Compound; Symmetry; System; Method; V/N [Å^3/atom]; observed
NaCrO2; C2/m; -; DFT-r2SCAN; 10.1; -
SnSTe; F-43m; -; CHGNet 0.3.0 (machine-learned potential); 32.1; -
ScAlGa2O6; Cm; -; MACE-MPA-0 (machine-learned potential); 10.7; -
TiWO5; Amm2; -2.4% biaxial strain in the (001) plane; DFT-PBE; 12.9; -
rock salt NaF; Fm-3m; under biaxial strain of +1.5% in the (111) plane; PET-OMat-S (machine-learned potential); 13.2; unstrained NaF (Fm-3m): volume 12.49 Å³/atom (341 K, diffraction)
TiPtSi; F-43m; under biaxial strain of -0.8% in the (001) plane; DFT-r2SCAN; 16.7; -
ScCu2InO4; P-3m1; under biaxial strain of -1.5% in the (0001) plane; DFT-PBEsol; 12.7; -
orthorhombic GeTe; -; -; rev-vdW-DF2; 27.0; GeTe (Fm-3m): volume 27.27 Å³/atom (diffraction)
Rb2AuGaCl6; Fm-3m; -; PET-MAD-S 1.6 (machine-learned potential); 26.3; -
In2NP; P3m1; -; MACE-MPA-0 (machine-learned potential); 20.6; -
TiRuIr2Si8; Cmmm; at a pressure of 12 GPa; CHGNet 0.3.0 (machine-learned potential); 14.2; -
GaAl4As5; R3m; +3.6% biaxial strain in the (0001) plane; GFN1-xTB (tight binding); 23.2; -
NaI; Fm-3m; +0.5% biaxial strain in the (111) plane; DFT-PBEsol; 33.0; unstrained NaI (Fm-3m): volume 33.90 Å³/atom (diffraction)
YSc2In2N5; R-3m; under biaxial strain of -0.8% in the (0001) plane; PET-OMAD-S (machine-learned potential); 12.2; -
RuNiAl2; P4/mmm; [100] axis strained uniaxially by -1%; PET-OMat-S (machine-learned potential); 12.8; -
Hf2TiNb2N5; Immm; -; MACE-MPA-0 (machine-learned potential); 11.0; -
ZnSiO3; C2/m; under biaxial strain of -1.6% in the (010) plane; DFT-PBE; 9.6; unstrained ZnSiO3 (C2/c): volume 11.05 Å³/atom (diffraction)
HgPbSb2Te5; P3m1; -; DFT (LDA); 30.3; -
MgCd2Se3; P63mc; -; DFT-PBEsol; 27.6; -
In2AlP2Sb; Imm2; -; DFT-r2SCAN; 26.8; -
cubic BN; -; -; DFT-PBE; 5.9; volume 5.91 Å³/atom (diffraction)
CsCl-type TiRh; -; -; WC; 14.6; TiRh (P4/mmm): volume 14.60 Å³/atom (diffraction)
CdO; F-43m; under biaxial strain of +0.75% in the (001) plane; PET-OMat-S (machine-learned potential); 17.1; unstrained CdO (Fm-3m): volume 12.95 Å³/atom (diffraction)
ScAlO3; P3m1; at a pressure of 10 GPa; DFT-PBE; 10.4; ScAlO3 (Pnma) at ambient pressure: volume 9.30 Å³/atom (diffraction)
Al4TeSeS2; P3m1; at 6 GPa; rVV10; 22.4; -
NaAs; P212121; at 2 GPa; PET-OMat-S (machine-learned potential); 23.1; -
L12 NaPb3; -; -; DFT-r2SCAN; 29.1; volume 29.13 Å³/atom (diffraction)
MgZnNBr; R3m; -; MACE-MPA-0+D3(BJ) (machine-learned potential); 14.4; -
rock-salt PbTe; Fm-3m; -; DFT-PBE; 35.6; volume 33.90 Å³/atom (diffraction)
Fe7PtPd6; P4/mmm; under biaxial strain of +1.5% in the (001) plane; SevenNet-l3i5 (machine-learned potential); 14.2; -
WNbAl10; P312; [0001] axis strained uniaxially by -3%; PET-OMat-S (machine-learned potential); 15.6; -
MgCdTe2; P3m1; -; DFT-PBE; 35.4; -